Calculated properties

PET-OMat-S (machine-learned potential) run on NiCo [Pmmn, no. 59], neutral Co vacancy defect (next to 5 Co and 7 Ni), 24-atom host supercell, Ni-rich regime finished: defect formation energy = 1.6 eV
PBEsol+DMFT run on ordered Ta₀.₅Nb₀.₅W₀.₅Mo₀.₅ [Cmm2, no. 35] finished: largest lasting moment of a d shell in the paramagnet = 0.090 μB, largest instantaneous moment of a d shell = 1.750 μB
PBEsol run on CoNiCu [P4/nmm], (100) surface, 6.2 Å film finished: mean distance to the nearest neighbour = 2.388 Å, distance between the film's outermost nuclei = 4.904 Å, shortest distance between two atoms = 2.334 Å
vdW-DF run on stannite-type ZnCu₂SiTe₄, substitutional Re impurity at the Cu site, site fraction 1/10 (remark: doubtful: it includes the strain energy of another functional's geometry) finished: substitution energy = 3.7 eV
HSE06 run on InTi₄N₂S [P6̄m2, no. 187], neutral Ti vacancy defect (site 2 of 2), 32 atoms per supercell finished: density of states within about 0.4 eV of the Fermi level = 0.363 states/eV per atom
PBEsol+DMFT run on FeMn₂B₂(101) [P4/mbm, no. 127], slab thickness = 6.4 Å finished: largest lasting moment of a d shell in the paramagnet = 3.412 μB, largest instantaneous moment of a d shell = 3.603 μB
BEEF-vdW run on Ta₂ZrN(100) [P4/nmm, no. 129], slab thickness = 4.9 Å finished: density of states within about 0.2 eV of the Fermi level = 0.745 states/eV per atom
r2SCAN run on FeMnLaSi₂ [I4̄m2, no. 119], neutral Fe on the Si site, 25-atom cell, μ_i = μ_i(pure element) finished: defect formation energy = 2.1 eV
HISS run on Pd₆PtRh [P4/mmm, no. 123] finished: density of states within about 0.4 eV of the Fermi level = 0.975 states/eV per atom
r2SCAN+SOC run on VRu3 [P63/mmc], (10-10) surface, 9.3 Å film finished: density of states within about 0.2 eV of the Fermi level = 1.108 states/eV per atom
HSE06 run on Hf2Nb2TiC5 [R3m], neutral Hf vacancy (site 2 of 2), 40-atom cell, from the pure elements (remark: doubtful: it includes the strain energy of another functional's geometry) finished: defect formation energy = 7.1 eV
PBEsol run on Ga₄PdRh₂Y [R3̄m, no. 166], neutral Pd vacancy defect, 32-atom cell, μ_i = μ_i(pure element) finished: defect formation energy = 1.1 eV
HSE06 run on W₂Si [Fddd, no. 70], substitutional Ga impurity at the Si site, site fraction 1/12 finished: density of states within about 0.4 eV of the Fermi level = 0.371 states/eV per atom
PBEsol run on ordered BeSn₀.₅Si₀.₅P₂(100) [I4̄, no. 82], slab thickness = 10.5 Å finished: theoretical band gap = 0.0 eV
Stillinger-Weber (force field) run on Mo2Te2SeS, sheet finished: energy of mixing from Mo2SeS3 and Mo2Te3Se as such sheets = 31.40 meV/atom
MACE-MPA-0+D3(BJ) (machine-learned potential) run on RbKCuAuCl2Br4 [I-4m2] finished: volume = 30 Å³/atom
PBEsol run on Ga₃Co₃Ge [R3̄m, no. 166], neutral Ga vacancy defect, 28 atoms per supercell finished: density of states within about 0.4 eV of the Fermi level = 0.600 states/eV per atom, spin polarisation near the Fermi level = -0.40 %, net spin moment of the cell = 3.674 μB, largest spin moment on one atom = 0.345 μB
PBEsol run on TlKS [P2₁/m, no. 11] finished: theoretical widest gap near the Fermi level = 1.494 eV, theoretical gap between filled and empty levels = 1.494 eV
PBEsol run on La₄Mg₅Ca [P4/mmm, no. 123] finished: lowest optical phonon at the zone centre (negative if imaginary) = 44.75 cm⁻¹
r2SCAN run on ordered Mg₀.₄Cd₀.₅Hg₀.₁Te [C222, no. 21] finished: energy of formation = -0.7 eV/atom
PBEsol run on cubic HgF₂(110), slab thickness = 21.5 Å finished: ionization energy = 7.4 eV
PET-OMat-S (machine-learned potential) run on GaAgMg₂Ba [I4mm, no. 107], substitutional La impurity at the Ba site, site fraction 1/5 (remark: doubtful: it relaxed to a cell whose proportions differ from the given one's by over 8%) finished: substitution energy = -0.2 eV
r2SCAN-L run on Sc₂PTe₂ [R3̄m, no. 166] finished: density of states within about 0.2 eV of the Fermi level = 0.496 states/eV per atom
r2SCAN run on SrRbSb(100) [P4/nmm, no. 129], slab thickness = 11.2 Å finished: theoretical band gap = 1.2 eV
PET-MAD-S 1.6 (machine-learned potential) run on BiAgSTe [P4/nmm, no. 129] finished: volume = 26 Å³/atom
HSE06+D3(BJ) run on ordered HfSe₀.₅Te₁.₅ [P3̄m1, no. 164], neutral interstitial Li atom, 36-atom cell, μ_i = μ_i(pure element) (remark: doubtful: it includes the strain energy of another functional's geometry) finished: defect formation energy = -1.7 eV
PBEsol run on GaCuZr(100) [Pnma, no. 62], slab thickness = 9.7 Å finished: surface energy = 2.2 J/m2
LDA run on VSe2H, neutral H vacancy in a sheet, 48-atom cell finished: net spin moment of the cell = 1 μB, largest spin moment on one atom = 0.317 μB
PBEsol run on Sc₅Sb₄S(110) [I4/mmm, no. 139], slab thickness = 11.4 Å finished: density of states within about 0.2 eV of the Fermi level = 0.273 states/eV per atom
r2SCAN+SOC run on NbHf₄C₅ [C2/m, no. 12], neutral C vacancy defect (site 1 of 3), 30-atom cell, μ_i = μ_i(pure element) (remark: doubtful: it includes the strain energy of another functional's geometry) finished: defect formation energy = 1.6 eV
r2SCAN run on NbZr₃S₈ [R3̄m, no. 166], 2D form, 1-layer-thick film (remark: doubtful: it includes the strain energy of another functional's geometry) finished: energy of formation = -1.6 eV/atom
PET-OMat-S (machine-learned potential) run on Co [Fm3̄m, no. 225] finished: volume = 11 Å³/atom; vs expt.: volume 11.17 Å³/atom (diffraction)